{"formula": "AgYO2", "sg": "P63/mmc", "case": "Cd at the Ag position (Cd_Ag), (0001) biaxial strain ε∥ = +1.2% (ordered-cell indexing), 1 of 8 sublattice sites", "xc": "GGA-PBE", "total spin magnetic moment of the cell [μ_B]": 0.939, "largest local spin magnetic moment μ_spin [μ_B]": 0.160}
{"formula": "β-GaS", "sg": "P63/mmc", "case": "isolated sheet, number of layers: 2", "observed": "GaS (P63/mmc): ionisation energy 6.5 eV (ultraviolet photoemission in ultrahigh vacuum)", "xc": "PBE0@PBE", "ionization energy [eV]": 6.81}
{"formula": "Sn4Ge4SSe5Te2", "sg": "Pm", "xc": "rev-vdW-DF2", "theoretical density [g/cm3]": 5.706, "average distance from each atom to its closest neighbor [Å]": 2.665, "cell parameter a [Å]": 9.206, "length of lattice vector b [Å]": 4.055, "lattice parameter c [Å]": 12.18, "conventional unit-cell parameter β [°]": 112.1}
{"formula": "KCrS2", "sg": "R-3m", "case": "(11-20) surface, 3.6 Å film", "xc": "r²SCAN", "surface formation energy [J/m2]": 0.43}
{"formula": "TiO2", "sg": "P6222", "observed": "TiO2 (phase not stated): formation enthalpy -944.7 kJ/mol (298 K)", "xc": "SevenNet-l3i5 (machine-learned potential)", "ΔEf [eV/atom]": -3.01}
{"formula": "PtHfS2Se2", "sg": "Pm", "case": "isolated sheet, 1-layer", "xc": "GLLB-SC", "orientationally averaged effective hole mass (harmonic average) [m_0]": 0.372}
{"formula": "In2Ni", "sg": "I4/mcm", "xc": "PET-OMat-S (machine-learned potential)", "remark": "without LO-TO splitting", "maximum zone-center phonon frequency (no LO-TO splitting) [cm-1]": 193}
{"formula": "Ni9Al2Ge", "sg": "P-3m1", "xc": "GGA-PBEsol", "remark": "doubtful", "density of states within about 0.4 eV of the Fermi energy [states/eV per atom]": 0.791, "near-EF spin polarization [%]": -22.15}
{"formula": "ordered Sn0.5Ge0.5", "sg": "Pmma", "case": "In at the Sn position (In_Sn), 25% In doping", "xc": "GGA-PBEsol", "cell parameter a [Å]": 4.020, "length of lattice vector b [Å]": 4.384, "lattice parameter c [Å]": 6.394, "average bond length at the dopant site (4 nearest neighbors) [Å]": 2.718, "ΔV/V (per-atom volumes) [%]": -1.386}
{"formula": "SnSSe", "sg": "P3m1", "case": "isolated sheet, 1-layer", "xc": "PBE+D3(BJ)", "cleaving energy [J/m2]": 0.34}
{"formula": "Mo", "sg": "Im-3m", "case": "(001) surface, 4.7 Å film", "xc": "GGA-PBEsol", "density of states within about 0.2 eV of the Fermi energy [states/eV per atom]": 2.206}
{"formula": "La3SiI5", "sg": "P-1", "case": "(100) face, d_slab = 7.8 Å", "xc": "r²SCAN", "surface formation energy [J/m2]": 0.26}
{"formula": "SnO", "sg": "Pmn21", "observed": "SnO (P4/nmm): formation enthalpy -285.8 kJ/mol (298 K)", "xc": "SCAN", "remark": "doubtful: it includes the strain energy of another functional's geometry", "ΔEf [eV/atom]": -1.32}
{"formula": "Pb3Hf3N8", "sg": "Imm2", "case": "C substituting for N (site 4 of 4), 1 in 16", "xc": "GGA-PBE", "remark": "doubtful", "total spin magnetic moment of the cell [μ_B]": 0.444, "largest local spin magnetic moment μ_spin [μ_B]": 0.128}
{"formula": "PtCs2H3F3", "sg": "Fmm2", "case": "(110) face, d_slab = 12.4 Å", "xc": "r²SCAN", "ionization energy [eV]": 5.75}
{"formula": "Sr2OS", "sg": "R-3m", "case": "(11-20) face, d_slab = 7.9 Å", "xc": "GGA-PBE", "ionization energy [eV]": 4.20}